Calculations on Cd2SSe (I41/amd) (+0.75% biaxial strain in the (001) plane) with HSE06 hybrid DFT yield a volume of 22 Å³/atom. Calculations on CuSnSb2 (Cmmm) with DFT-LDA yield a formation energy from the elements of 0.2 eV/atom. Calculations on Pt2AlGe (Pmc21) with DFT (PBEsol) yield a volume of 16 Å³/atom. Calculations on Ni2Al (Cmc21) with EAM (force field) (remark: doubtful: it relaxed to a cell whose proportions differ from the given one's by over 8%; without LO-TO splitting) yield a top zone-centre optical mode of 334 cm-1. Calculations on TiMoCu (P4/nmm) ((100)-plane biaxial strain: -1.5%) with EAM (force field) yield a volume of 15 Å³/atom. Calculations on Ag3Tl2BiO6 (C2/m) ((100)-plane biaxial strain: +1.6%) with r2SCAN meta-GGA yield a volume of 17 Å³/atom. Calculations on Cs2Na2Mg4As3P (I4mm) (at 8 GPa) with HSE12s yield a calculated energy band gap of 1.7 eV. With HSE06 hybrid DFT, we obtain for 2-MnP4 ((010)-plane biaxial strain: -1%) a cell length a of 5.019 Å, a lattice constant b of 5.790 Å, a cell length c of 5.756 Å, a crystallographic density D_x of 4.238 g cm⁻³, a mean distance to the closest neighbouring atom of 2.182 Å and a minimum first-shell coordination distance d_min of P of 2.156 Å. As measured, MnP4 (P-1) has a = 5.861, b = 5.104, c = 5.836 Å (diffraction, on the paper's own axes). As measured, unstrained MnP4 (triclinic 2-layer (2L), P-1) has a density of 4.065 g/cm³ (298 K, X-ray density).